Compound	Space group	Case	experiment	Functional	Theoretical E_g [eV]
monoclinic NiCu5	C2/m	-	-	DFT-r2SCAN	0.0
SnGe4Si	P3m1	-1.5% biaxial strain in the (11-20) plane	-	PBE0	0.0
hexagonal MgSnO2	P-6m2	-	-	DFT-PBEsol	0.0
Hf2S3Se	-	2D form	-	DFT (LDA)	0.8
CoPt2NiSi2	R3m	at 5 GPa	-	rev-vdW-DF2	0.0
monoclinic Sn2C3Si3	Cm	uniaxially strained by +1.5% along [001]	-	DFT-PBEsol	0.0
NaLiCr2F8	Immm	+2.4% biaxial strain in the (100) plane	-	DFT-HSE06	5.1
α-BiB3O6	C2	-0.8% uniaxial strain along [001]	unstrained BiB3O6 (C2): band gap = 4.55 eV (single crystal)	DFT-PBEsol	3.9
trigonal Co2NiGe6	P-3m1	-	-	DFT-PBEsol	0.0
rhombohedral TiAl	R-3m	-	TiAl (phase not stated): band gap = 0 eV (metallic, no gap)	revPBE	0.0
trigonal WMoSSe3	P3m1	+2% isotropic strain within the (0001) plane	-	GLLB-SC	1.1
trigonal Al2Pb	P-3m1	-	-	DFT-r2SCAN	0.0